formula	space group	system	experiment	method	remark	total magnetic moment per atom [μB per atom]
CuNi	P4/nmm	-	-	WC	-	0.18
Mn<sub>2</sub>PtNi	I4/mmm	-	-	PBE	not the ground state	2.19
FeMnLi<sub>2</sub>As<sub>2</sub>O<sub>8</sub>	Pmc2<sub>1</sub>	-	-	PBE	not the ground state	0.64
NiCo<sub>2</sub>Rh<sub>3</sub>	R32	-	-	LDA	-	0.88
Heusler MnNi2Sb	Fm-3m	(110) surface, 6.3 Å film	-	WC	-	1.06
NiPtFe<sub>2</sub>	Pmmm	-	-	PBEsol	-	1.60
RuFe2Co2Ni	I4mm	-	-	PBEsol	-	1.21
FeBi<sub>2</sub>ScO<sub>6</sub>	R3	-	-	PBEsol	not the ground state	0.50
β-Co(111) surface	-	4.0 Å film	-	PBE	-	1.65
TaVS<sub>4</sub>	Cmmm	-	-	r2SCAN	-	0.27
GaZrCo<sub>2</sub> Heusler alloy(110) surface	-	6.3 Å film	-	PBEsol	-	0.00
Al3CuPr	I4mm	-	-	PBEsol	-	0.42
ZnGd	Pm-3m	-	net moment = 3.68 μB/atom (at 5 K, from magnetisation curves, on a polycrystal)	PBE	-	3.77
VO<sub>2</sub>	-	(100) slab, about 11 Å thick, with Se for the outermost O	-	LDA	doubtful: the cells may be in different spin or electronic states, so their differences needn't come from the stated change	0.25
FeCo	-	(010) slab, about 10 Å thick ({110} on the underlying cubic axes), with Mn for the outermost Fe	-	PBEsol	-	2.24
MnGe	P213	(001) surface, 9.5 Å film	-	PBEsol	-	1.16
FeNi<sub>3</sub>	Pmmn	-	FeNi3 (Pm-3m): saturation moment per atom = 1.183 μB (magnetic induction)	PW91	-	1.13
PdNi<sub>3</sub>Pt<sub>4</sub>Fe<sub>4</sub>	P1	-	-	r2SCAN	-	1.41
CoFe<sub>2</sub>O<sub>3</sub>	I4/mmm	-	-	PBE	-	1.83
HfVO4	I41md	(110) surface, 9.5 Å film	-	PBE	-	0.17
RhCo	-	(100) film, about 8 Å thick ({0001} on the underlying hexagonal axes), with Al for the outermost Co	-	PBE	-	0.56
B20 MnSi	-	-	saturation moment per atom = 0.2 μB (magnetization measurement)	r2SCAN	-	0.97
NiPS<sub>4</sub>	C2/m	-	-	LDA	-	0.00
CrReO4	P-43m	-	-	WC	-	0.80
CrWMo2As4I4	-	sheet	-	optB88-vdW	-	0.06
CoFe<sub>3</sub>B<sub>2</sub>(110) surface	Fmm2	5.3 Å film	-	r2SCAN	-	1.37
CdI2-type VTe<sub>2</sub>	-	2D sheet, 4 layers	-	r2SCAN+D3(BJ)	-	0.44
Ni<sub>3</sub>Co<sub>2</sub>(001) surface	Immm	6.1 Å film	-	LDA	-	1.12
Ni<sub>2</sub>Pt(001) surface	P2/m	12.5 Å film	-	vdW-DF-cx	-	0.56
L10 FeNi(110) surface	-	14.0 Å film	-	r2SCAN	-	1.77
Mo<sub>3</sub>CrC<sub>2</sub>N<sub>2</sub>(11-20) surface	P-3m1	4.2 Å film	-	LDA	-	0.07
Ni<sub>2</sub>Pt<sub>3</sub>Co	P4/mmm	-	-	PBEsol	-	0.70